First-principles data

According to PBE, the (0001) surface of Fe2Ni (space group P-3m1) (9.8 Å film) has a work function of 4.02 eV.
According to PBE, orthorhombic ordered Ge0.25Si0.75 (space group Fmm2, no. 42) (remark: doubtful: the gap is so narrow that the bands may be crossed or inverted) has a theoretical band gap of 0.12 eV.
According to rev-vdW-DF2, a neutral Pt antisite on the Te site (Pt_Te) (next to 3 Pd) in rhombohedral PdPtTe2 (space group R3m, no. 160) (28-atom host supercell, chemical potentials taken from the elemental phases) has a formation energy of 1.83 eV.
At the PET-OMat-S (machine-learned potential) level, trigonal Te (space group P3121) (remark: doubtful: it relaxed to a cell whose proportions differ from the given one's by over 8%) shows a volume of 35.2 Å³ per atom. Measurements on Te (P3121) find a volume of 33.94 Å³/atom (diffraction).
At the r2SCAN level, orthorhombic ordered Na0.5Li0.5MgF3 (space group Amm2, no. 38) shows a mean electron effective mass of 0.58 electron masses.
According to PBEsol, monoclinic ordered Mg0.5Cd0.125Hg0.125Zn0.25S (space group Cm, no. 8) has a mean electron effective mass of 0.17 electron masses.
According to PBE, Cd2SeS (space group P-4m2) has a bulk modulus of 50 GPa.
According to LDA, trigonal MnPdTe2 (10-10) (space group P-3m1, no. 164) (thickness t = 7.1 Å) has a density of states within about 0.2 eV of the Fermi level of 0.595 states/eV per atom, a spin polarisation near the Fermi level of 18.06 % and a largest spin moment on one atom of 3.669 μB.
At the PBEsol level, the neutral Sn vacancy (V_Sn) in L21 TiFe2Sn (32-atom host supercell, chemical potentials taken from the elemental phases) shows a formation energy of 4.96 eV.
According to PBE, the neutral Ge vacancy (V_Ge) (4-fold site) in rhombohedral ordered Ge1.5Si1.5N4 (space group R-3m, no. 166) (28-atom host supercell, chemical potentials taken from the elemental phases) has a formation energy of 7.55 eV.
At the PET-OMat-S (machine-learned potential) level, In substituting for Ta in TaSiC2 (space group P3m1) (1 in 9) shows a substitution energy of 1.41 eV.
At the PET-OMat-S+D3(BJ) (machine-learned potential) level, trigonal Al2InGa9N12 (space group P31m, no. 157) shows a formation energy of -0.72 eV per atom.
At the PBE level, the (100) surface of RhCuAl4 (space group I422) (12.0 Å film) shows a work function of 4.37 eV.
According to PET-OMat-S (machine-learned potential), a neutral S-on-Se antisite in a sheet of ZrSnS2Se2 (36-atom cell, from the pure elements) has a formation energy of -0.14 eV.
At the PBE level, orthorhombic HfZrN (100) (space group Pmn2_1, no. 31) (thickness t = 4.9 Å) shows a density of states within about 0.2 eV of the Fermi level of 0.919 states/eV per atom.
According to LDA, monoclinic ordered RbBSe0.5S2.5 (space group P2_1, no. 4) has a formation energy of -0.84 eV per atom.
At the LDA level, Ta replacing W (Ta_W) in alpha-tungsten disilicide (-3.6% (001) epitaxial strain, dopant fraction 1/9) (remark: doubtful: it includes the strain energy of another functional's geometry) shows a substitution energy of -0.16 eV.
According to PBEsol, Mn substituting for Li (next to 8 Li) in Li3In (space group Fm-3m) (1 in 24) has a lattice constant a of 6.537 Å, a mean distance from the doped site to its 8 nearest neighbours of 2.841 Å and a change in volume per atom of -2.305 %.
At the PBE level, rock-salt hafnium carbide (space group Fm-3m, no. 225) shows a Poisson's ratio (Hill average) of 0.193, a longitudinal speed of sound in a polycrystal of 6.308 km/s, a transverse speed of sound in a polycrystal of 3.892 km/s and an elastic Debye temperature of 553.4 K. As measured, it has a Poisson's ratio of 0.16 and a Debye temperature of 461 K (NaCl type, 298 K, diffraction, X-ray Debye-Waller factors).
According to AM05, Ta substituting for Hf in BaHfAl4 (space group F-43m) (1 in 4) has a density of states within about 0.4 eV of the Fermi level of 0.594 states/eV per atom.
At the LAK level, orthorhombic CaMgF4 (010) (space group Cmmm, no. 65) (thickness t = 7.1 Å) (remark: doubtful: it includes the strain energy of another functional's geometry) shows a surface energy of 0.67 J/m².
According to PBEsol, tetragonal ordered Mg0.5Zn0.5Se (space group P-4m2, no. 115) has an energy of mixing from ZnSe and MgSe in the F-43m structure of 16.57 meV/atom.
At the PBEsol level, trigonal Ga2AlAs3 (space group P3m1, no. 156) shows a theoretical smallest direct gap of 0.412 eV.
At the MACE-MPA-0 (machine-learned potential) level, hexagonal Pt2Si3 (0001) (space group P6_3/mmc, no. 194) (thickness t = 6.1 Å) shows a surface energy of 1.38 J/m².
At the PBEsol+D3(BJ) level, B1 sodium hydride shows a volume of 12.8 Å³ per atom. Measurements on it find a volume of 14.53 Å³/atom (diffraction).
According to WC, trigonal ordered In0.5Al0.5P0.5As0.5 (11-20) (space group P3m1, no. 156) (thickness t = 6.1 Å) has an electron affinity of 4.39 eV.
According to PBEsol, monoclinic ordered W0.6Mo0.4 (100) (space group C2/m, no. 12) (thickness t = 3.5 Å) has a theoretical band gap of 0.00 eV.
At the PBEsol level, Sn replacing Mg (Sn_Mg) in tetragonal MgLa6Al (space group P4/mmm, no. 123) (sublattice concentration 1/4) shows a density of states within about 0.4 eV of the Fermi level of 1.243 states/eV per atom.
At the rev-vdW-DF2 level, the (001) surface of WPt (space group Pmma) (19.9 Å film) shows a work function of 5.42 eV.
At the PBE level, orthorhombic Pd5PtGe3 (space group Amm2, no. 38) (remark: doubtful: it includes the strain energy of another functional's geometry) shows a formation energy of -0.46 eV per atom.
At the LAK level, the neutral Ti vacancy (V_Ti) (next to 4 C and 2 N) in tetragonal Ti2CN (space group P4/mmm, no. 123) (32-atom host supercell, chemical potentials taken from the elemental phases) (remark: doubtful: it includes the strain energy of another functional's geometry) shows a formation energy of 5.93 eV.
At the PBE level, Zr replacing Sc (Zr_Sc) in hexagonal La3ScGe3 (space group P-6m2, no. 187) (sublattice concentration 1/4) shows a lattice constant a of 4.694 Å, a lattice constant c of 10.58 Å, a mean distance from the doped site to its 3 nearest neighbours of 2.701 Å and a change in volume per atom of -0.197 %.